PBEsol predicts that BaSrCa2Ag2 (Amm2) (1 + 1 superlattice) has a density of states within about 0.4 eV of the Fermi level of 0.908 states/eV per atom.
Experiment gives Mo2C (Pbcn) a shear modulus of 139 GPa (ultrasonic pulse-echo). Experiment gives Mo2C (phase not stated) a Young's modulus of 534 GPa. HSEsol gives Mo2C (P-3m1) a density of states within about 0.4 eV of the Fermi level of 0.396 states/eV per atom, a shear modulus (Hill average) of 179.1 GPa, a Young's modulus (Hill average) of 452.6 GPa, an elastic constant C11 of 571.1 GPa, an elastic constant C12 of 154.8 GPa and an elastic constant C13 of 215.6 GPa.
PBEsol gives CsRbCd₂SbBi (No. 25) (1 + 1 superlattice) (remark: doubtful: the k-mesh, or the interpolation on it, may be too coarse) a density of states within about 0.4 eV of the Fermi level of 0.117 states/eV per atom.
HSE06 gives In4SeS (Amm2) a density of states within about 0.4 eV of the Fermi level of 0.203 states/eV per atom.
r2SCAN+rVV10 predicts that NbTaGa (No. 194) has a density of states within about 0.4 eV of the Fermi level of 0.684 states/eV per atom.
AM05 predicts that Ir₂Pb₃ (No. 164) has a density of states within about 0.4 eV of the Fermi level of 0.498 states/eV per atom.
HISS predicts that C15 LaOs₂ has a density of states within about 0.4 eV of the Fermi level of 0.768 states/eV per atom.
r²SCAN predicts that HfZrNi2Si4 (P4mm) has a density of states within about 0.4 eV of the Fermi level of 0.587 states/eV per atom.
PBEsol gives MnCoN₂ (No. 115) (1 + 1 superlattice) a density of states within about 0.4 eV of the Fermi level of 0.787 states/eV per atom.
BEEF-vdW gives cubic perovskite BaNbO₃ (No. 221) a density of states within about 0.4 eV of the Fermi level of 0.274 states/eV per atom.
LAK gives WNi3 (P4/mmm) a density of states within about 0.4 eV of the Fermi level of 1.389 states/eV per atom.
PBEsol predicts that Mn₃Co (No. 59) has a density of states within about 0.4 eV of the Fermi level of 1.147 states/eV per atom.
PBEsol gives ZrGa2-type TiAl₂ a density of states within about 0.4 eV of the Fermi level of 0.482 states/eV per atom.
r²SCAN predicts that LaPdGa2 (Cmcm) has a density of states within about 0.4 eV of the Fermi level of 0.605 states/eV per atom.
TASK predicts that AgPSe (No. 62) (remark: doubtful: the average over energy may be far from the value at the Fermi level itself, and can even change the other way) has a density of states within about 0.4 eV of the Fermi level of 0.086 states/eV per atom.
LAK gives Hf₂Sn (No. 140) a density of states within about 0.4 eV of the Fermi level of 0.363 states/eV per atom.
r2SCAN+rVV10 gives SrNiS₃ (No. 194) (remark: doubtful: the average over energy may be far from the value at the Fermi level itself, and can even change the other way) a density of states within about 0.4 eV of the Fermi level of 0.412 states/eV per atom.
LAK predicts that NiRuAl3 (Cmmm) (1 + 1 superlattice) has a density of states within about 0.4 eV of the Fermi level of 0.439 states/eV per atom.
PBEsol predicts that Co₄Pt₂Cu₃Ni₃ (No. 25) (1 + 1 superlattice) has a density of states within about 0.4 eV of the Fermi level of 1.123 states/eV per atom, a spin polarisation near the Fermi level of -62.02 % and a largest spin moment on one atom of 1.769 μB.
LDA (VWN) gives CuAuSn (No. 139) a density of states within about 0.4 eV of the Fermi level of 0.313 states/eV per atom.
PBEsol gives Fe₂CoGa₄ (No. 139) (remark: doubtful: the average over energy may be far from the value at the Fermi level itself, and can even change the other way) a density of states within about 0.4 eV of the Fermi level of 0.675 states/eV per atom.
LDA (VWN) gives AlInB₄ (No. 51) (2 + 2 superlattice) a density of states within about 0.4 eV of the Fermi level of 0.165 states/eV per atom.
PBEsol predicts that WPtPd (No. 44) has a density of states within about 0.4 eV of the Fermi level of 0.531 states/eV per atom.
PBEsol gives Sr2FeRuO6 (Fm-3m) a density of states within about 0.4 eV of the Fermi level of 0.494 states/eV per atom, a spin polarisation near the Fermi level of 32.07 % and a largest spin moment on one atom of 3.028 μB.
r2SCAN-L predicts that ZrTiTe₂ (No. 187) (1 + 1 superlattice) has a density of states within about 0.4 eV of the Fermi level of 0.437 states/eV per atom.
HISS gives rocksalt NbC a density of states within about 0.4 eV of the Fermi level of 0.276 states/eV per atom.
r2SCAN+rVV10 predicts that Y₂PtAl (No. 38) has a density of states within about 0.4 eV of the Fermi level of 0.851 states/eV per atom.
r2SCAN+SOC gives HfRuGe (No. 187) a density of states within about 0.4 eV of the Fermi level of 0.597 states/eV per atom.
LDA predicts that ZrTa₂NiSi₄ (No. 6) has a density of states within about 0.4 eV of the Fermi level of 0.377 states/eV per atom.
vdW-DF3-opt2 gives VPdPt (No. 59) (2 + 2 superlattice) a density of states within about 0.4 eV of the Fermi level of 0.792 states/eV per atom.
r²SCAN predicts that Ti₂In₂N (No. 166) has a density of states within about 0.4 eV of the Fermi level of 0.507 states/eV per atom.
PBEsol predicts that BaSrAg₄Al₂ (No. 38) (1 + 1 superlattice) has a density of states within about 0.4 eV of the Fermi level of 0.567 states/eV per atom.